DFT results

Ni1 Ru2 in C2/c / r²SCAN / intrinsic resistivity at 300 K: 28.0 micro-ohm cm
Sr1 Te1 in P6_3/mmc, at 4.5 GPa / GGA-PBEsol / minimum optical phonon frequency ω_min at the Γ point (imaginary modes negative): 94.38 cm⁻¹
Ca2Pd3Sb in R-3m / GGA-PBEsol / volume: 19.7 Å³ per atom
Be3 Cd3 Se5 Te1 in P3m1 / optB88-vdW (remark: doubtful: it includes the strain energy of another functional's geometry) / formation energy per atom: -0.57 eV atom⁻¹
Cr2SnGe3 in Amm2 / HSE / transverse acoustic velocity v_T in polycrystalline form: 3.575 km s⁻¹ / Debye characteristic temperature from elastic data: 480.6 K
Sr6Pb2SO in Fm-3m / AM05 / Hill shear modulus: 26.85 GPa / E_VRH: 64.64 GPa / largest normal-mode wavenumber at the simulation cell's Brillouin-zone center: 289.8 cm⁻¹ / Hill-averaged Poisson ratio: 0.204 / speed of sound (longitudinal, polycrystalline): 3.701 km s⁻¹ / transverse acoustic velocity v_T in polycrystalline form: 2.257 km s⁻¹
BeCd3S4 in P-43m / r2SCAN+D4 / low-frequency dielectric constant: 8.9
Be3 S5 Zn2 in R3m / HSE / calculated band gap E_g: 3.65 eV
Pb2 Sn1 Sr1 Te4 in P4/mmm / HSE / calculated direct band gap: 1.213 eV / directional harmonic mean hole mass ⟨1/m_h*⟩⁻¹: 0.171 m0 / Hill shear modulus: 23.75 GPa / E_VRH: 59.49 GPa / c11: 73.41 GPa / c12: 40.61 GPa
chalcopyrite MgSiN2 in I-42d / r²SCAN / calculated band gap E_g: 4.04 eV [experiment: MgSiN2 (Pna21): band gap = 5.6 eV (X-ray emission and absorption)]
In1 S1 Si1 Te2 in C2, at 0.5 GPa / r2SCAN+D3(BJ) / minimum optical phonon frequency ω_min at the Γ point (imaginary modes negative): 41.02 cm⁻¹
YInO3 in Pnma, at 1.5 GPa / HISS+SOC / volume: 12.6 Å³ per atom [experiment: YInO3 (P63cm) at ambient pressure: volume = 13.86 Å³/atom (diffraction)]
Ba1 Bi1 in P-6m2 / SG4 / c44: 17.30 GPa / Hill-averaged Poisson ratio: 0.297 / speed of sound (longitudinal, polycrystalline): 2.645 km s⁻¹ / transverse acoustic velocity v_T in polycrystalline form: 1.420 km s⁻¹ / Debye characteristic temperature from elastic data: 134.0 K
Cd1 Ni4 Sc1 in F-43m / r²SCAN / a-axis length: 6.812 angstrom / volumetric mass density: 8.241 g/cm³ / mean nearest-neighbour (NN) spacing: 2.541 angstrom / d_min(Ni–first shell): 2.399 angstrom / maximum first-shell bond length around nickel: 2.418 angstrom
B4 In1 N5 in Imm2 / DSH / calculated band gap E_g: 3.77 eV
Li4CaN2 in R-3m / PET-OMat-S (machine-learned potential) / c11: 89.21 GPa / c12: 32.37 GPa / c13: 6.81 GPa / c33: 158.2 GPa / c44: -15.31 GPa
Nb1 Ta2 W5 in P-4m2 / HSE (remark: without LO-TO splitting) / highest-frequency Γ mode without LO–TO splitting: 255 cm⁻¹
Cu1 Mn1 Zn6 in P4/mmm / optB88-vdW / net spin moment: 0.36 Bohr magnetons per atom
Ag1 Cu1 In2 Te4 in I-42m, +1% biaxial strain in the (001) plane / r²SCAN / ε_zz (z normal to the (001) plane): -1.296 %
Pd3 Si1 Zr2 in R-3m / GGA-PBEsol / DOS within ~0.2 eV of E_F: 1.377 states/eV per atom / free-carrier plasma energy averaged over all directions: 3.109 eV / free-carrier plasma energy in the ab plane: 3.124 eV / c-axis Drude plasma frequency: 3.078 eV / direction-averaged ρλ: 11.34 10⁻¹⁶ Ω m² / in-plane ρλ product: 11.18 10⁻¹⁶ Ω m²
Ge1 Hf1 Ir1 in P-6m2 / vdW-DF-cx (remark: without LO-TO splitting) / highest-frequency Γ mode without LO–TO splitting: 247 cm⁻¹
ilmenite ZnSnO3 / HSE / calculated band gap E_g: 3.36 eV [experiment: band gap = 3.7 eV (powder, optical absorption)]
Al4 As1 P2 Sb1 in Pmm2 / GFN1-xTB (tight binding) / Hill shear modulus: 28.80 GPa / E_VRH: 75.90 GPa / largest normal-mode wavenumber at the simulation cell's Brillouin-zone center: 409.2 cm⁻¹ / Hill-averaged Poisson ratio: 0.318 / H_V (empirical estimate): 4.349 GPa / speed of sound (longitudinal, polycrystalline): 5.606 km s⁻¹
rock-salt ZrN in Fm-3m / r2SCAN+D3(BJ) / DOS within ~0.2 eV of E_F: 0.319 states/eV per atom / mean carrier speed at the Fermi energy: 10.57 10⁵ m/s / free-carrier plasma energy averaged over all directions: 8.944 eV / direction-averaged ρλ: 6.701 10⁻¹⁶ Ω m² [experiment: ZrN (Fm-3m): plasma energy = 8.08 eV (film, Drude-Lorentz fit to a published dielectric function)]